Computed values

With HSEsol, we obtain for BIT [C2/m, No. 12] a calculated energy band gap of 3.1 eV. In the lab, Bi4Ti3O12 (phase not stated) shows a band gap of 3.1 eV.
Calculations on Li3TlTe3 [Pm-3m] (+0.5% biaxial strain in the (111) plane) with DFT (PBE) yield a cell volume per atom of 31 Å³/atom.
Calculations on HfN2Nb [P4/mmm, No. 123] with DFT (r2SCAN) (remark: doubtful: it includes the strain energy of another functional's geometry) yield an E_form of -1.6 eV atom⁻¹.
With DFT (PBEsol), we obtain for a nanosheet of Mo2SeTe3 (uniaxial ΔL/L_0 = +1% along the in-plane direction orthogonal to a shortest lattice vector) an E_strain of 0.844 meV/atom and a uniaxial stress (tension positive) of 0.900 N/m.
With MS2, we obtain for AlAsTi [Fdd2, No. 43] ((001)-plane biaxial strain: +3.6%, cell clamped out of plane) a density of states within about 0.2 eV of the Fermi energy of 0.361 states/eV per atom.
With DFT (PBE), we obtain for polar orthorhombic zirconium oxide a mass density of 5.929 g/cc, an average nearest-neighbor distance ⟨d_NN⟩ of 2.070 angstrom, a cell parameter a of 5.309 angstrom, a unit-cell edge length b of 5.085 angstrom, a c-axis lattice parameter of 5.114 angstrom and a d_min(Zr–any atom) of 2.040 angstrom. Measurements on it find a = 5.26, b = 5.068, c = 5.077 Å (diffraction, on the paper's own axes). Measurements on ZrO2 (baddeleyite, P21/c) find a density of 5.82 g/cm³ (measured specific gravity, natural mineral).
Calculations on calcium monosilicide [Fm-3m, No. 225] with DFT (PBE) yield a density of states within about 0.2 eV of the Fermi energy of 1.954 states/eV per atom, a mean Fermi speed of 3.009 10⁵ m/s and a relative energy vs. the Cmcm polymorph of 757.0 meV/atom.
With DFT (PBE), we obtain for TlSrLaWO6 [F-43m] a direction-averaged hole mass m_h (harmonic mean) of 0.985 m0.
Calculations on TiS2 [P63mc] (on the lattice of SnS2) with r2SCAN+D3(BJ) yield a direction-averaged hole mass m_h (harmonic mean) of 0.799 m0.
Calculations on Al3GaSb4 [P-43m] (at 6 GPa) with GW (G0W0 from PBE) yield a calculated E_g (direct) of 1.284 eV.
With Stillinger-Weber (force field), we obtain for HgSeTeZn [Pmm2, No. 25] (-0.5% (100) biaxial strain) an E_strain of 0.331 meV/atom and a mean in-plane stress (negative in compression) of -0.372 GPa.
Calculations on Mo2Se3Te [P3m1, No. 156] (-1% (0001) biaxial strain) with PBE0 yield a calculated energy band gap of 1.8 eV. In experiments on Mo2Se3Te (alloy, P63/mmc), the optical gap is 1.42 eV (1 layer, photoluminescence peak).
With PET-OMAD-S+D3(BJ) (machine-learned potential), we obtain for AlGaP2 [P-4m2, No. 115] an elastic stiffness coefficient c44 of 57.22 GPa.
With r2SCAN+rVV10, we obtain for SSeTa [P-6m2, No. 187] a density of states within about 0.2 eV of the Fermi energy of 0.750 states/eV per atom.
With MACE-MPA-0 (machine-learned potential), we obtain for HfTa [R-3m, No. 166] an E_form of 0.2 eV atom⁻¹.
Calculations on a nanosheet of tungsten(IV) selenide with hybrid DFT (HSE06) yield a calculated energy band gap of 2.0 eV.
With hybrid DFT (HSE06), we obtain for Ge [P43212] (+1.5% uniaxial strain along [110], other dimensions held) (remark: doubtful: the step to a band edge, which was taken from another method's bands, may not hold here) a calculated E_g (direct) of 0.616 eV.
Calculations on Mg4N4Sn [P-43m, No. 215] with DFT (PBE) yield a direction-averaged hole mass m_h (harmonic mean) of 2.248 m0, a VRH shear modulus G of 77.29 GPa, a VRH Young's modulus of 187.6 GPa, an elastic stiffness coefficient c11 of 216.2 GPa and an elastic stiffness coefficient c12 of 55.86 GPa.
With PET-OMat-S (machine-learned potential), we obtain for CsCl-type LuMg a cell volume per atom of 26 Å³/atom. Experimentally, LuMg (Pm-3m) has a volume of 25.33 Å³/atom (diffraction).
Calculations on HfO4Sn [P4/mmm, No. 123] with hybrid DFT (HSE06) yield a calculated E_g (direct) of 2.384 eV.
Calculations on a nanosheet of germanous oxide with DFT (PBEsol) yield an E_vac − E_CBM of 2.8 eV.
Calculations on Hf3Si5Ti2Zr2 [C2, No. 5] with SCAN yield a density of states within about 0.4 eV of the Fermi energy of 0.641 states/eV per atom.
Calculations on Cl8Hf3Na2 [R3m, No. 160] (keeping the Na2Ti3Cl8 lattice) with DFT (r2SCAN) yield a direction-averaged hole mass m_h (harmonic mean) of 1.715 m0.
With DFT (PBE), we obtain for Hf2O16Si4SnZr [Immm, No. 71] (-2.4% (001) biaxial strain) a cell parameter a of 6.239 angstrom, a unit-cell edge length b of 6.410 angstrom, a c-axis lattice parameter of 12.10 angstrom, a mass density of 6.417 g/cc, an average nearest-neighbor distance ⟨d_NN⟩ of 1.839 angstrom and a shortest center-to-vertex distance in the Hf coordination polyhedron of 2.043 angstrom.
With PBE+D3(BJ), we obtain for 1T-hafnium(IV) selenide (+0.8% uniaxial deformation along [11-20]) (remark: without LO-TO splitting) a highest Γ-point phonon frequency of 218 cm-1.
Calculations on C3W2Zr [P-3m1, No. 164] with PET-MAD-S 1.6 (machine-learned potential) yield a cell volume per atom of 11 Å³/atom.
With DFT (r2SCAN), we obtain for Al4CoNiPt2 [I4mm, No. 107] a magnetization M of 0.1 μB per atom.
With PBE0@PBE, we obtain for cubic perovskite calcium metastannate [Pm-3m, No. 221] a calculated E_g (direct) of 5.688 eV.
With PET-MAD-S 1.6+D3(BJ) (machine-learned potential), we obtain for Ga4Al2SbPAs4 [C2] (-2% biaxial strain in the (001) plane) a cell volume per atom of 23 Å³/atom.
With DFT (PBE), we obtain for CuGaO4Si [Cc, No. 9] ((001)-plane biaxial strain: +3%, cell clamped out of plane) an average nearest-neighbor distance ⟨d_NN⟩ of 1.715 angstrom, a shortest center-to-vertex distance in the Ga coordination polyhedron of 1.851 angstrom and a longest Ga bond length in the first coordination shell of 2.085 angstrom.
Calculations on cuprite (dicopper oxide) with PBE+U yield a cell volume per atom of 14 Å³/atom. Experimentally, it has a volume of 12.96 Å³/atom (diffraction).
With SCAN, we obtain for Hg3PbSeTe3 [P4/mmm, No. 123] (remark: doubtful: it includes the strain energy of another functional's geometry) an E_form of -0.1 eV atom⁻¹.